Simulation summary

## tetragonal Mn<sub>8</sub>Ru<sub>3</sub>Pd (P4/mmm)
PET-OMat-S (machine-learned potential) results
volume: 13.1 Å³/atom

## tetragonal Sr<sub>2</sub>Zn<sub>3</sub>Al<sub>5</sub> (P-4m2)
HSE06 results
remark: doubtful: it includes the strain energy of another functional's geometry
formation energy: -0.26 eV/atom

## Ti2Sn (P63/mmc), +2.4% biaxial strain in the (10-10) plane
PET-OMat-S (machine-learned potential) results
volume: 19.0 Å³/atom
experiment: unstrained Ti2Sn (P63/mmc): volume = 17.81 Å³/atom (diffraction)

## HfTiTa2Se2Te6 (P1)
r²SCAN+D3(BJ) results
density: 7.819 g/cm³
mean distance to the nearest neighbour: 2.688 Å
lattice constant a: 7.439 Å
lattice constant b: 7.444 Å
lattice constant c: 7.633 Å
mean distance from the Ta site to its 6 nearest neighbours: 2.735 Å